Calculations on SrBaHf2O6 [P4/mmm] with PBEsol yield a volume per atom of 14.0 Å^3/atom.

With LDA, we obtain for Ta3Au [Cmmm] (under 8 GPa) a volume per atom of 16.4 Å^3/atom. As measured, Ta3Au (Pm-3n) at ambient pressure has a volume of 17.78 Å³/atom (diffraction).